DFT results

We ran r2SCAN meta-GGA on Y_Hf in dihafnium sulfide (space group P63/mmc, no. 194) (1 of 16 replaced) and found that its substitution energy E_sub is -0.1 eV.

We ran HSE06 hybrid DFT on antiperovskite Ca3SnO and found that its calculated largest spacing between adjacent energy levels near the Fermi level is 0.396 eV and its calculated E_LUMO − E_HOMO is 0.396 eV.

We ran vdW-DF-C09 on the (100) surface of Cs2NiBr5 (space group I4mm) (15.0 Å film) and found that its maximum local spin moment is 0.674 Bohr magnetons.

We ran HISS on the (010) surface of In3Al2As4Sb (space group Imm2) (8.5 Å film) (remark: doubtful: it includes the strain energy of another functional's geometry) and found that its surface energy per unit area is 0.7 J/m^2.

We ran PET-OMAD-S (machine-learned potential) on Ti4CN2 (space group P1, no. 1) and found that its ΘD (elastic) is 756.3 K.

We ran r2SCAN meta-GGA on Fe4Ir4Mn4AlGa3 (space group P-43m, no. 215) and found that its formation energy is -0.3 eV/atom.

When the Hf2S3 (010) surface (space group C2/m, no. 12) (thickness t = 10.6 Å) is calculated with r2SCAN meta-GGA, the mean nearest-neighbour distance is 2.490 angstrom, the slab thickness between the outermost nuclei is 9.082 angstrom and the separation of the closest pair of atoms is 2.424 angstrom.

We ran BEEF-vdW on V6W5Mo (space group Immm, no. 71) and found that its N(E) within ~0.4 eV of EF is 0.900 states/eV per atom.

We ran HISS on the AgCu4Al2 (100) surface (space group I4/mmm, no. 139) (thickness t = 6.0 Å) and found that its calculated band-gap energy is 0.0 eV.

When the (010) surface of B4PAs2Sb (space group Cm) (5.1 Å film) is calculated with r2SCAN meta-GGA, the mean nearest-neighbour distance is 2.010 angstrom, the slab thickness between the outermost nuclei is 4.113 angstrom and the separation of the closest pair of atoms is 1.893 angstrom.

When Al_Sn in NiAs-type SnCu (1 of 16 replaced) is calculated with HSE06 hybrid DFT, the substitution energy E_sub is 0.1 eV.

We ran PET-OMat-S (machine-learned potential) on L12-ordered Au3Cu and found that its volume per atom is 16 A^3/atom. In experiments on Au3Cu (Pm-3m), the volume is 17.07 Å³/atom (diffraction).